DFT results

With MACE-MPA-0 (machine-learned potential), we obtain for lutetium yttrium scandium oxide (LuYSc₂O₆) (space group Imm2) (remark: without LO-TO splitting) a highest phonon wavenumber at q = 0 (without LO–TO splitting) of 661 cm^-1.

Calculations on the In-Ga-Sn compound In₁₀GaSn (space group C2) with GGA-PBE yield a density of states within about 0.4 eV of the Fermi energy of 0.470 states/eV per atom.

With MACE-MPA-0 (machine-learned potential), we obtain for cubic CsHgCl3 (space group Pm-3m) (-0.75% uniaxial strain along [110]) an atomic volume of 31.5 Å³ per atom. Experimentally, unstrained CsHgCl3 (Pm-3m) has a volume of 32.20 Å³/atom (diffraction).

Calculations on titanium tin selenide (TiSnSe₄) (space group P3m1) (P3m1 order with 50% unlike pairs) with DFT-LDA (remark: doubtful: it includes the strain energy of another functional's geometry) yield an E_form of -0.63 eV atom⁻¹.

With GGA-PBE, we obtain for SeMoO₆ (space group P4/mmm) an E_form of -0.83 eV atom⁻¹.

Calculations on Mo2S3Se (space group Pmm2) with HSE yield a calculated direct gap Eg,dir of 1.704 eV.

With DFT-LDA, we obtain for strontium titanium zirconium oxide (Sr₂TiZrO₆) (space group P4/mmm) (remark: doubtful: it includes the strain energy of another functional's geometry) an E_form of -3.57 eV atom⁻¹.

Calculations on Ge₂SeTe (space group Cm) (+2.4% shear strain between [100] and [010]) with SCAN (remark: doubtful: a label or description may not fit the structure that was computed) yield a calculated Eg of 0.48 eV.